formula  symmetry  case  experiment  theory  BSE refractive index at 589 nm
HfSnGe₂O₈  No. 44  -  -  HSE06+BSE  2.055
Sc₃InAl₂N₆  No. 164  lattice fixed to that of Sc₃GaAl₂N₆  -  HSE06+BSE  2.809
2H-ZnSe  -  +1% isotropic strain within the (112̄0) plane  unstrained ZnSe (F-43m): refractive index = 2.4 (infrared)  G0W0+BSE  2.702
ZrSnO4  P21/c  -  -  HSE06+BSE  2.107
Mg₂ZnO₃  No. 71  external pressure of 8 GPa  -  HSE06+BSE  1.935
Ba₂BiNbO₆  No. 12  ε_[001] = -0.8%, uniaxial  -  G0W0+BSE  2.573
zincblende MgTe  -  +1.6% isotropic strain within the (001) plane  -  HSE06+BSE  2.787
Ba₃SrHf₄O₁₂  No. 38  -  -  HSE06+BSE  2.164
chalcopyrite AgAlS₂  -  -  refractive index = 2.3 (chalcopyrite)  HSE06+BSE  2.487
Rb₂NaLiS₂  No. 115  -  -  G0W0+BSE  1.982
ilmenite-type MgGeO₃  -  ε_[0001] = -2%, uniaxial  unstrained MgGeO3 (phase not stated): refractive index = 1.759 (at 589 nm, greatest principal value)  HSE06+BSE  1.907
ordered In₀.₂₅Al₀.₇₅N  No. 6  +1% isotropic strain within the (010) plane  -  HSE06+BSE  2.352
MgSc2SnO6  R3  -  -  HSE06+BSE  2.107
LuAlO3  Imma  -  LuAlO3 (Pnma): refractive index = 1.94 (298 K, Ce-activated)  HSE06+BSE  2.002
Al₃PAs₂  No. 156  -  -  HSE06+BSE  3.267
beta-Ge3N4  P63/m  -  Ge3N4 (Fd-3m): refractive index = 2.4 (Brillouin scattering combined with laser ultrasonics)  HSE06+BSE  2.219
CsBaBr₃  No. 167  lattice fixed to that of CsPbBr₃  -  HSE06+BSE  1.898
alpha-Si3N4  P31c  +4.5% biaxial strain in the (11-20) plane  unstrained Si3N4 (α, P31c): refractive index = 2.1 (single crystal)  HSE06+BSE  2.136
La₂SSeH₂  No. 164  -  -  G0W0+BSE  2.709
ZnHfO₃  No. 161  -  -  G0W0+BSE  2.102
GaAl2N3  P-3m1  at 2 GPa  GaAl2N3 (alloy, P63mc): refractive index = 2.174 (film, in the basal plane, prism coupling at 632.8 nm)  HSE06+BSE  2.435
LiZnSeCl  No. 160  -  -  HSE06+BSE  2.372
irarsite (IrAsS)  No. 198  -  -  HSE06+BSE  4.066
K₂BaSrI₆  No. 146  -1% isotropic strain within the (0001) plane  -  HSE06+BSE  2.001
rhombohedral LaAlO₃  No. 167  -1.5% isotropic strain within the (0001) plane  unstrained LaAlO3 (R-3c): refractive index = 2 (single crystal, at 611 nm)  HSE06+BSE  2.158
AlSbO₄  No. 14  -  -  HSE06+BSE  1.960
Ga₂AlN₃  No. 119  ε_[110] = -0.8%, uniaxial  -  HSE06+BSE  2.336
ScTaO₄  No. 109  lattice fixed to that of IrTaO₄  -  G0W0+BSE  2.234
Ca₃MgO₄  No. 65  -  -  HSE06+BSE  2.011
K2NiF4-type Ca₂SiO₄  -  uniaxially strained by +2.4% along [110], zero transverse strain  unstrained Ca2SiO4 (larnite): refractive index = 1.715 (at 589 nm, single tabulated value)  HSE06+BSE  1.966
CsAcF₄  No. 123  ε_[001] = +1%, uniaxial  -  HSE06+BSE  1.602
NaAg₂GaCl₆  No. 146  -  -  G0W0+BSE  1.928